Q: What does r²SCAN give for VRuO4 (Cmmm) (-2.4% uniaxial strain along [001])?
A: The D(E_F) is 0.512 states/eV per atom.

Q: What does GGA-PBEsol give for Ge3As4 (I-43d)?
A: The average nearest-neighbor distance is 2.478 Å, the unit-cell parameter a is 8.521 Å and the mean bond length between the As site and its 3 nearest neighbours is 2.478 Å.

Task: estimate the GGA-PBEsol result for Ga6P3As2Sb (Cm) (-1% biaxial strain in the (010) plane).
Answer: unit-cell parameter a 13.07 Å, cell length b 4.000 Å, c lattice constant 11.13 Å, crystallographic density D_x 4.942 g cm⁻³, average nearest-neighbor distance 2.379 Å and smallest first-neighbour distance of phosphorus 2.328 Å

Task: estimate the GGA-PBEsol result for CoPd2NiGe4 (Pm) (-1% biaxial strain in the (001) plane).
Answer: unit-cell parameter a 5.504 Å, cell length b 3.389 Å, c lattice constant 6.128 Å, crystallographic density D_x 9.020 g cm⁻³, average nearest-neighbor distance 2.390 Å and smallest first-neighbour distance of cobalt 2.381 Å

Task: estimate the GGA-PBE result for MgSn3O4 (Cm, #8) (in the unit cell of MgZn3O4).
Answer: calculated energy gap 0.00 eV

Q: What does GGA-PBEsol give for TiVO4 (Cmmm, #65) (under uniaxial strain of +1% in the [001] direction, other dimensions fixed)?
A: The average nearest-neighbor distance is 1.927 Å, the smallest first-neighbour distance of vanadium is 1.918 Å and the maximum distance from V to its first-shell neighbors is 1.938 Å.

In the lab, unstrained SnO2 (P42/mnm) shows a volume of 11.97 Å³/atom (diffraction).
Q: What does MACE-MPA-0 (machine-learned potential) give for rutile SnO2 (P42/mnm, #136) (-3% strain applied along the [001] axis)?
A: The cell volume per atom is 12.4 A^3/atom.

Task: estimate the LAK result for ordered TaW1.5Mo0.5 (Cmm2, #35).
Answer: D(E) averaged from about 0.2 eV below to about 0.2 eV above E_F 0.504 states/eV per atom

Task: estimate the PET-OMat-S (machine-learned potential) result for Cu2CdSiTe4 (I-42m, #121).
Answer: enthalpy of formation -0.18 eV atom⁻¹

Task: estimate the PET-MAD-S 1.6 (machine-learned potential) result for a sheet of ordered Ta0.75Nb0.25S2 (isotropic in-plane strain of +3%) (remark: without LO-TO splitting).
Answer: maximum zone-center phonon frequency (no LO-TO splitting) 366 cm^-1

Task: estimate the PET-OMAD-S (machine-learned potential) result for Mg2ZnSi2 (P2/c, #13).
Answer: lowest optical phonon frequency at Γ (imaginary shown as negative) 63.18 cm^-1

Q: What does GGA-PBE give for Pb3CdSn2Te6 (Amm2, #38) (remark: doubtful)?
A: The D(E) averaged from about 0.4 eV below to about 0.4 eV above E_F is 0.108 states/eV per atom.

Task: estimate the GGA-PBEsol result for ZrSi3O8 (P3, #143) (under 1.5 GPa pressure).
Answer: cell volume per atom 17.5 A^3/atom

Q: What does MACE-MPA-0 (machine-learned potential) give for CuZnO2 (P-6m2) (remark: doubtful: the cell is unstable against strain in DFT)?
A: The stiffness matrix element C44 is 51.34 GPa.

In the lab, unstrained VAl3 (I4/mmm) shows a = 3.777, c = 8.324 Å (powder X-ray diffraction).
Q: What does r²SCAN give for D022 VAl3 ((001) in-plane biaxial strain of +2.4%)?
A: The unit-cell parameter a is 3.832 Å, the c lattice constant is 8.161 Å, the crystallographic density D_x is 3.655 g cm⁻³, the average nearest-neighbor distance is 2.709 Å, the smallest first-neighbour distance of aluminum is 2.709 Å and the maximum distance from Al to its first-shell neighbors is 2.799 Å.

Task: estimate the GGA-PBE result for Tl3BiSbCl9 (P3m1).
Answer: crystallographic density D_x 4.290 g cm⁻³, average nearest-neighbor distance 2.764 Å, unit-cell parameter a 7.730 Å, c lattice constant 9.446 Å and mean bond length between the Tl site and its 12 nearest neighbours 3.852 Å

Task: estimate the HSEsol result for Co2RuO4 (Imma, #74) (+2% strain applied along the [010] axis).
Answer: calculated energy gap 0.00 eV

Task: estimate the PBE+U result for RbAgNiO2 (Cccm, #66).
Answer: maximum site-projected spin moment 1.760 μ_B

Q: What does PBE+U give for Cs2Cr2Al2O7 (Imm2, #44)?
A: The maximum site-projected spin moment is 2.040 μ_B.

Q: What does GGA-PBEsol give for SnSi3 (R-3m)?
A: The cell volume per atom is 24.9 A^3/atom.

Task: estimate the SevenNet-l3i5 (machine-learned potential) result for ScInSi2O7 (C2, #5) ((010) in-plane biaxial strain of -2%).
Answer: energy difference ΔE with respect to the unstrained lattice 7.233 meV/atom and average in-plane stress (tensile positive) -4.787 GPa

Q: What does GGA-PBE give for HfWSe5 (I4mm, #107)?
A: The cell volume per atom is 40.7 A^3/atom.

Experimentally, SrF2 (Fm-3m) has a density of 4.24 g/cm³ (theoretical full density).
Task: estimate the GGA-PBE result for SrF2 (Pmc21, #26).
Answer: crystallographic density D_x 3.905 g cm⁻³, average nearest-neighbor distance 2.441 Å, unit-cell parameter a 3.760 Å, cell length b 4.429 Å, c lattice constant 6.416 Å and shortest distance between strontium and a neighbouring atom 2.372 Å

Q: What does GGA-PBEsol give for Sc3AlB2N6 (Cm, #8)?
A: The electron effective mass is 1.73 m_0.